- ordered RuGe<sub>0.75</sub>Si<sub>0.25</sub> in R3, #146, -1.5% equibiaxial strain in (0001): PBE mean atomic volume 14.0 Å^3/atom
- Sb1 Sc1 Se1 Te2, 2D sheet, strained +2.4% along both in-plane axes: PET-OMAD-S (machine-learned potential) lowest optical phonon frequency at Γ (imaginary shown as negative) 43.89 1/cm
- C3 Ge4 Si1 in P3m1, #156, at 1.5 GPa: PBE mean atomic volume 13.9 Å^3/atom
- spinel Hf<sub>3</sub>N<sub>4</sub>: SCAN mean atomic volume 12.9 Å^3/atom; vs expt.: Hf3N4 (I-43d): volume = 10.75 Å³/atom (diffraction)
- Sn3Te2 in P21/m: MACE-MPA-0 (machine-learned potential) mean atomic volume 33.4 Å^3/atom
- C1 Ge4 Sn1 in P2<sub>1</sub>, #4: MACE-MPA-0 (machine-learned potential) bulk modulus K 69 GPa
- Nb2 O6 Sn1 in R3, #146: HSE06@PBE calculated bandgap energy 3.58 eV; vs expt.: Nb2 O6 Sn1 (C2/c): band gap = 2.4 eV
- Cu1 F4 Li2 in P2<sub>1</sub>/c, #14: PBE net magnetization 0.14 μ_B/atom
- L12 ScAl<sub>3</sub>, under biaxial strain of +1.5% in the (001) plane, other dimensions fixed: PET-OMat-S (machine-learned potential) lowest optical phonon frequency at Γ (imaginary shown as negative) 213.8 1/cm
- Cu1 S1 Se1 V1 in Pmm2, #25, +0.5% equibiaxial strain in (001): LDA net magnetization 0.50 μ_B/atom
- ordered Hf<sub>0.5</sub>Zr<sub>0.5</sub>O<sub>2</sub> in I4<sub>1</sub>/a, #88: PBEsol energy difference ΔE with respect to the Pmmn phase -0.22 meV/atom
- I1 K3 Mo2 O7 in P6<sub>3</sub>/mmc, #194, at the lattice parameters of K<sub>3</sub>Mo<sub>2</sub>O<sub>7</sub>Br: AM05 calculated bandgap energy 2.68 eV
- Cs1 Sb2 Se6 in Fd-3m, #227, at 4.5 GPa: PBE mean atomic volume 31.0 Å^3/atom
- ordered Hf<sub>0.25</sub>Ti<sub>0.75</sub>Si in Pm, #6, +2% equibiaxial strain in (001): PBEsol lattice parameter a 5.135 Å, b-axis lattice constant 3.727 Å, c 6.454 Å, theoretical density 5.841 g/cm³, nearest-neighbor distance averaged over all atoms 2.520 Å, minimum first-shell distance around Ti 2.562 Å
- Co1 Nb1 in P-6m2, #187: LDA (VWN) DOS within ~0.2 eV of E<sub>F</sub> 1.339 states/eV per atom, average v<sub>F</sub> 3.184 10⁵ m/s, degree of spin polarisation around E<sub>F</sub> -6.83 %, largest on-site spin moment 0.569 μ_B
- TiSi in Cmmm, +2% uniaxial strain along [010]: MACE-MPA-0 (machine-learned potential) (remark: without LO-TO splitting) highest optical phonon frequency at Γ 380 1/cm
- F4 Sc1 Tl1 in P4/mmm, #123, uniaxial [001] strain of +3%: LDA mean atomic volume 17.0 Å^3/atom
- MAX-phase Cr<sub>2</sub>AlC: LDA (remark: doubtful: it includes the strain energy of another functional's geometry) formation enthalpy -0.22 eV/atom
- MoO<sub>3</sub>-II, uniaxial [010] strain of +1.6%: LDA (remark: without LO-TO splitting) highest optical phonon frequency at Γ 1035 1/cm; vs expt.: unstrained MoO3 (Pnma): highest zone-centre phonon = 1004 cm⁻¹ (298 K, b_u Mo-O1 stretch, infrared spectroscopy)
- Ge1 Mg1 O3 Zn1 in P3m1, #156: SevenNet-0 (machine-learned potential) mean atomic volume 13.6 Å^3/atom
- Cr1 Nb1 O4 in Cmmm, #65: PBE mean atomic volume 11.0 Å^3/atom
- C1 N2 Nb2 Ta1 in P3m1, #156, +1% equibiaxial strain in (0001): MACE-MPA-0 (machine-learned potential) strain energy 4.614 meV/atom, mean in-plane stress σ<sub>∥</sub> (positive = tensile) 6.489 GPa
- Na1 S2 Sb1 in R-3m, #166: PBEsol bulk modulus K 47 GPa
- BaSrRu2O6 in Fm-3m: PBEsol formation enthalpy -1.88 eV/atom
- Se1 Sn1 Te1 Zn1 in Pm, #6: LDA G<sub>VRH</sub> 17.21 GPa, polycrystalline Young's modulus (Hill) 40.56 GPa, VRH Poisson's ratio 0.178, isotropic aggregate V<sub>P</sub> 2.720 km/s, shear sound speed (polycrystalline) 1.702 km/s, Debye temperature Θ<sub>D</sub> from the average sound velocity 185.4 K
- ordered PtSe<sub>0.5</sub>Te<sub>1.5</sub> in Pm, #6: PBEsol calculated bandgap energy 0.00 eV
- Cd1 Mg1 S1 Se1 in Pmm2, #25, -1% equibiaxial strain in (001): HSE06 calculated direct band gap 2.696 eV
- Cs1 I6 Pt1 Rb1 in F-43m, #216, -1.6% equibiaxial strain in (111): r2SCAN mean atomic volume 41.0 Å^3/atom
- F6 K2 Si1 in Fm-3m, #225, +0.5% equibiaxial strain in (111): LDA strain energy -0.051 meV/atom, mean in-plane stress σ<sub>∥</sub> (positive = tensile) 0.270 GPa
- Cr2 Si3 W3 in Cmcm, #63: PBE mean atomic volume 13.7 Å^3/atom
- Co1 Cu2 Ni2 in I4/mmm, #139: r2SCAN DOS within ~0.2 eV of E<sub>F</sub> 0.876 states/eV per atom, degree of spin polarisation around E<sub>F</sub> -66.73 %, largest on-site spin moment 1.947 μ_B
- wurtzite MgTe, -1% equibiaxial strain in (0001): r2SCAN mean atomic volume 33.4 Å^3/atom; vs expt.: unstrained MgTe (P63mc): volume = 32.42 Å³/atom (diffraction)